crystal  symmetry  case  method  remark  result  observed
MgNiO2  R-3m, no. 166  +1.2% (0001) biaxial strain  PW91  -  electron effective mass 1.87 m_0  -
Hf2CN  Cm  -  DFT-PBE  -  density of states within about 0.4 eV of the Fermi energy 0.221 states/eV per atom; relative energy vs. C2/m ordering -7.998 meV per atom  -
BaAlSi  P-6m2, no. 187  -  vdW-DF2  without LO-TO splitting  highest optical phonon frequency at Γ 382 cm-1  -
HfZr2O6  C2, no. 5  -  DFT-PBE  doubtful  electron effective mass 0.63 m_0  -
SrMg2In  P4/mmm, no. 123  -  PET-MAD-S 1.6 (machine-learned potential)  doubtful: it relaxed to a cell whose proportions differ from the given one's by over 8%  single-crystal elastic constant C44 27.10 GPa; Poisson's ratio ν_H in the Hill approximation 0.285; longitudinal sound velocity v_l (polycrystalline) 3.729 km s⁻¹; aggregate shear-wave velocity V_S 2.046 km s⁻¹; Debye temperature (elastic) 221.8 K  -
ordered Hf0.5Zr0.5O2  Pmmn, no. 59  -  DFT-PBE  -  unit-cell parameter a 3.608 Å; lattice parameter b 3.608 Å; unit-cell edge length c 10.49 Å; D_calc 8.113 g/cm^3; average distance from each atom to its closest neighbor 2.076 Å; shortest Zr–X distance (X in the first shell) 2.075 Å  -
GeSi2O6  C222, no. 21  external pressure of 6 GPa  DFT-PBEsol  -  d_max from Si to its first coordination shell 1.616 Å; ΔV/V_0 -4.998 %  -
zinc-blende GaP  F-43m  -  PET-OMat-S (machine-learned potential)  -  atomic volume 20.9 Å3/atom  volume 20.24 Å³/atom (diffraction)
TiTa  Pm-3m, no. 221  -  DFT-PBEsol  doubtful: it includes the strain energy of another functional's geometry  energy relative to the P-6m2 phase -49.20 meV per atom  -
β-SnS  Cmcm  -  DFT (LDA)  -  atomic volume 22.7 Å3/atom  SnS (Pnma): volume 24.31 Å³/atom (diffraction)
Heusler MnFe2Al  Fm-3m, no. 225  uniaxial ε_[110] = +2.4%, ε_⊥ = 0  DFT-PBEsol  not the ground state  net magnetization 0.51 μB/atom  unstrained MnFe2Al (Fm-3m): saturation moment per atom 0.3425 μB (2 K, spontaneous magnetization)
ordered W0.25Mo0.75S2  Imm2, no. 44  +1% (010) biaxial strain  vdW-DF-C09  -  reciprocal of the direction-averaged inverse hole effective mass 0.655 m_0  -
titanium(III) nitride  -  uniaxial ε_[001] = +1%, ε_⊥ = 0  DFT (LDA)  -  average distance from each atom to its closest neighbor 2.088 Å; shortest Ti–X distance (X in the first shell) 2.088 Å; d_max from Ti to its first coordination shell 2.109 Å  -
Ca5Ge3H  I4/mcm, no. 140  -  PBE+D3(BJ)  -  atomic volume 23.8 Å3/atom  -
InBSb2  R3m  -  SevenNet-l3i5 (machine-learned potential)  -  atomic volume 26.6 Å3/atom  -
WNbO4  Cmmm, no. 65  biaxially strained by +4.5% in the (001) plane, cell otherwise fixed  DFT-PBEsol  -  lowest Γ-point phonon frequency excluding acoustic modes (imaginary reported as negative) 149.3 cm-1  -
Ge3Sn2Te5  C2/m  -  PET-MAD-S 1.6 (machine-learned potential)  without LO-TO splitting  highest optical phonon frequency at Γ 124 cm-1  -
Ni2AlFe  P4/mmm, no. 123  -  DFT-PBE  -  ΔH_f -0.31 eV atom⁻¹  -
ordered Hf0.5Zr0.5NbN2  Pmm2, no. 25  -  DFT-r2SCAN  -  ΔH_f -1.62 eV atom⁻¹  -
RbBiTe2  P63/mmc, no. 194  -  DFT-PBE  -  calculated E_g 1.05 eV  -
BaLaNi2S6  Fm-3m  -  PET-OMat-S (machine-learned potential)  -  ΔH_f -0.93 eV atom⁻¹  -
hexagonal tungsten silicide  P6222, no. 180  +0.8% (0001) biaxial strain  SevenNet-l3i5 (machine-learned potential)  -  lowest Γ-point phonon frequency excluding acoustic modes (imaginary reported as negative) 87.05 cm-1  -
orthorhombic platinum monosilicide  Pnma, no. 62  -  DFT-PBE  -  density of states within about 0.2 eV of the Fermi energy 0.238 states/eV per atom  -
LuCdGe  P63/mmc, no. 194  at the lattice parameters of LuAuGe  PW91  -  density of states within about 0.2 eV of the Fermi energy 0.433 states/eV per atom  -
BaAl2ZrO6  R32, no. 155  -  MACE-MPA-0+D3(BJ) (machine-learned potential)  without LO-TO splitting  highest optical phonon frequency at Γ 749 cm-1  -
FePt2  I4/mmm, no. 139  at the lattice parameters of FeNi2  DFT-PBE  -  net magnetization 0.74 μB/atom  -
Si2GeSn  R3m  -1% uniaxial strain along [11-20]  CHGNet 0.3.0 (machine-learned potential)  doubtful: it relaxed to a cell whose proportions differ from the given one's by over 8%  strain energy 0.179 meV per atom; uniaxial tensile stress (negative in compression) -0.226 GPa  -
Ag2CuSn  Pm, no. 6  uniaxial ε_[010] = +1.6%, ε_⊥ = 0  DFT-PBE  -  density of states within about 0.4 eV of the Fermi energy 0.263 states/eV per atom; strain energy 1.623 meV per atom; uniaxial tensile stress (negative in compression) 1.823 GPa  -
NaYIr5Ag5  Cmm2  -  DFT-PBE  -  calculated E_g 0.00 eV  -
SnZnSe2  -  ultrathin sheet  HSE06@PBE  -  calculated smallest valence-to-conduction band gap at the same k-point 2.683 eV  -
KCu2TaSe4  Ama2  +2% biaxial strain in the (010) plane  DFT-r2SCAN  -  unit-cell parameter a 7.902 Å; lattice parameter b 18.83 Å; unit-cell edge length c 5.791 Å; D_calc 5.110 g/cm^3; average distance from each atom to its closest neighbor 2.555 Å; shortest K–X distance (X in the first shell) 3.440 Å  KCu2TaSe4 (Ama2): a = 7.662, b = 18.829, c = 5.66 Å (diffraction, on the paper's own axes)
VRh3  Pm-3m, no. 221  -  MACE-MPA-0 (machine-learned potential)  -  ΔH_f -0.38 eV atom⁻¹  -